DFT results

At the DFT (r2SCAN) level, VNiB3 (Cmcm, #63) (remark: the magnetic order is undecided) shows a net magnetic moment μ of 0.00 μB/atom. At the r²SCAN+rVV10 level, Cs2KVF6 (Fm-3m) (remark: the magnetic order is undecided) shows a largest atomic magnetic moment of 1.52 μ_B, a saturation magnetisation μ_0M_s of 0.13 T and an E(lowest non-FM order) − E(FM) of 0.0 meV per magnetic atom. At the DFT (r2SCAN) level, Ti2RuC (P4/mmm, #123) shows a formation enthalpy of -0.70 eV/atom. According to r²SCAN+rVV10, LaPtSi (I41md) has an average volume per atom of 22.0 Å³/atom. At the DFT (r2SCAN) level, Y3Ni2Ru4Sn5 (Immm, #71) shows an electron group velocity at the Fermi surface of 2.61 10⁵ m/s. At the hybrid DFT (HSE06) level, InSnPS (P3m1, #156) shows a theoretical minimum direct band gap of 1.17 eV. At the HSE06+D3 level, Cs2NaSbCl6 double perovskite (Fm-3m) shows a theoretical band gap of 3.88 eV. According to hybrid DFT (HSE06), Cd3AsCl3 (P-3m1, #164) has a theoretical minimum direct band gap of 2.54 eV. At the hybrid DFT (HSE06) level, CsCN (R3m) shows a theoretical minimum direct band gap of 7.01 eV. According to DFT (r2SCAN), CuMnInSe2 (Cm, #8) has a largest atomic magnetic moment of 4.05 μ_B, a saturation magnetisation μ_0M_s of 0.00 T and an E(lowest non-FM order) − E(FM) of -142 meV per magnetic atom. At the DFT (r2SCAN) level, B19 MoRh (Pmma) shows a net magnetic moment μ of 0.00 μB/atom. At the DFT (r2SCAN) level, KAlF4 (Cmcm, #63) shows a net magnetic moment μ of 0.00 μB/atom. At the DFT (r2SCAN) level, CoAs2O6 (P-31m, #162) shows a net magnetic moment μ of 0.00 μB/atom. At the r²SCAN+rVV10 level, ScAlBr6 (R3, #146) shows a frequency of the highest optical mode at q = 0 neglecting LO–TO splitting of 333 cm⁻¹, a wavenumber of the most intense Raman band in the 120–400 cm⁻¹ region of 174 cm⁻¹, a differential Raman cross-section per unit volume of the most intense peak between 120 and 400 cm⁻¹ of 286.4 10⁻⁹ per cm and steradian, a total Raman efficiency S_tot in the 120–400 cm⁻¹ window without LO lines of 483.8 10⁻⁹ per cm and steradian and an area of the most intense Raman band in the 120–400 cm⁻¹ range as a percentage of the full-spectrum area of 45 %. At the r²SCAN+rVV10 level, CsK2Cu3As2 (R-3m, #166) shows a theoretical density of 4.53 g cm⁻³, an E_hull (compound itself excluded from the hull) of -16 meV atom⁻¹ and a cohesive energy per atom of 3.04 eV/atom. According to hybrid DFT (HSE06), SiNCl (Pca21, #29) has a theoretical band gap of 7.00 eV. According to r²SCAN, at 300 K with vibrations, half-Heusler YPdSb has a V(300 K) from r2SCAN with phonon contributions of 23.93 Å³/atom. According to r²SCAN+rVV10, Li4(CN2)S (P4/mmm, #123) has a net magnetic moment μ of 0.00 μB/atom. At the DFT (r2SCAN) level, TaPtTl (F-43m, #216) shows a formation enthalpy of -0.14 eV/atom. At the DFT (r2SCAN) level, scheelite SmVO4 shows an ε_∞ of 4.56, a frequency of the softest optical mode at the Brillouin-zone center of 116 cm⁻¹, a highest Γ-point phonon frequency including LO–TO splitting of 920 cm⁻¹ and a mean polar phonon frequency of 192 cm⁻¹. According to r²SCAN+rVV10, Sc2OCl2 (P-3m1, #164) has a theoretical band gap of 0.00 eV. According to DFT (r2SCAN), BaPtSnO4 (Pnma) has an average volume per atom of 16.6 Å³/atom. Experimentally, Bi2WO6 (Pca21) has a volume of 13.53 Å³/atom (296 K, diffraction). According to r²SCAN+U, Bi2WO6 (Fmm2) has an average volume per atom of 14.0 Å³/atom. At the DFT (r2SCAN) level, LaScO2S (Amm2) shows a formation enthalpy of -3.35 eV/atom. According to DFT (r2SCAN), Ti2ZnN MAX phase has a formation enthalpy of -1.13 eV/atom. At the DFT (PBEsol) level, Er4HgSn4Se11 (C2/m, #12) shows an average volume per atom of 26.1 Å³/atom. According to DFT (r2SCAN), CsBi2CuS4 (Cmcm) has a net magnetic moment μ of 0.00 μB/atom. According to r²SCAN, Reuss's bound at 300 K, Mg2Co5SiB2 (P4/mbm, #127) has a bulk modulus in the Reuss approximation at room temperature from the r2SCAN meta-GGA of 198.7 GPa. In the lab, KCuHfS3 (Cmcm) shows an optical gap of 1.7 eV (roughly, at an unstated temperature, by diffuse reflectance, on a powder). According to hybrid DFT (HSE06), KCuHfS3 (Cmcm) has a theoretical band gap of 1.62 eV. At the r²SCAN+rVV10 level, KAlHF3 (Cm, #8) shows a theoretical density of 2.59 g cm⁻³, an E_hull (compound itself excluded from the hull) of 26 meV atom⁻¹ and a cohesive energy per atom of 4.42 eV/atom. According to DFT (r2SCAN), ThIr2Si2 (I4/mmm, #139) has a room-temperature resistivity of 19.3 micro-ohm cm. At the r²SCAN+rVV10 level, Tl3InCl4 (Pmm2, #25) shows an average volume per atom of 29.2 Å³/atom.